First-principles data

| Crystal | Space group | Method | Remark | Calculated bandgap energy [eV] | measured |
|---|---|---|---|---|---|
| BaMg3TiN4 | Cm, no. 8 | DFT-r2SCAN | - | 2.65 | - |
| Sr2ErCu2GaO7 | Ima2, no. 46 | DFT-r2SCAN | 4f levels left out | 0.50 | - |
| Ba4SbAsO | I4mm, no. 107 | r²SCAN+rVV10 | - | 0.92 | - |
| LiSr3NbO6 | R-3c, no. 167 | DFT-r2SCAN | - | 3.85 | - |
| Pt2S3 | R-3m | r²SCAN+rVV10 | - | 0.00 | - |
| La2Be2O5 | C2/c | DFT-r2SCAN | - | 4.44 | - |
| Gd2Si2O7 | C2/m | DFT-r2SCAN | - | 5.02 | - |
| MgZn2O3 | Imm2, no. 44 | DFT-r2SCAN | - | 1.99 | MgZn2O3 (alloy, P63mc): band gap 3.99 eV (film, optical transmission) |
| sodium manganese silicate (Na2MnSiO4) | Pc, no. 7 | r²SCAN+U | - | 3.04 | - |
| Cd2PCl2 | P21/c, no. 14 | DFT-r2SCAN | - | 1.84 | - |
| CsNiF3 | R-3m | r²SCAN+U | - | 4.97 | - |
| BiIn3S4 | Cc, no. 9 | r²SCAN+rVV10 | - | 0.89 | - |
| SrTaAsO6 | P312, no. 149 | DFT-r2SCAN | - | 3.25 | - |
| O3-potassium chromium disulfide | - | DFT-r2SCAN | - | 1.83 | - |
| IrAsP | P21/c, no. 14 | DFT-r2SCAN | - | 0.93 | - |
| Ba4Mn3HfO12 | R-3m | r²SCAN+U | - | 2.71 | - |
| MgV2O2F8 | C2/m, no. 12 | r²SCAN+rVV10 | - | 3.77 | - |
| ordered Sr0.75Ca0.25S | Cmmm, no. 65 | r²SCAN+rVV10 | - | 2.80 | - |
| HfSi2O6 | C2/c, no. 15 | DFT-r2SCAN | - | 6.22 | - |
| YbNi2P2 | I4/mmm, no. 139 | DFT-r2SCAN | - | 0.00 | - |
| CsSnSe2S | P-1, no. 2 | r²SCAN+rVV10 | - | 1.42 | - |
| Ge2TeSe | Pmc21 | r²SCAN+rVV10 | - | 0.32 | - |
| SrCuP | P63/mmc, no. 194 | DFT-r2SCAN | - | 0.00 | - |
| Bi4Ru6O19 | P1, no. 1 | DFT-r2SCAN | - | 0.20 | - |
| CuInSnS4 thiospinel | Imma, no. 74 | DFT-r2SCAN | - | 0.70 | CuInSnS4 (alloy, Fd-3m): band gap 1.52 eV (UV-vis-NIR spectroscopy) |
| Cu2GeO3 | Imm2, no. 44 | DFT-r2SCAN | - | 0.00 | - |
| terbium(III) sulfide (Tb2S3) | Pnma, no. 62 | DFT-r2SCAN | 4f levels left out | 1.04 | - |
| BaGd2PdO5 | P4/mbm, no. 127 | DFT-r2SCAN | - | 2.54 | - |
| MnTiO4 | P21/c, no. 14 | r²SCAN+U | - | 1.37 | - |
| α-Zr2O(PO4)2 | C2/m | DFT-r2SCAN | - | 4.88 | - |
| Mg2RuH4 | Cmcm, no. 63 | DFT-r2SCAN | - | 1.15 | - |
| MgBe2P2 | P-3m1, no. 164 | DFT-r2SCAN | - | 1.07 | - |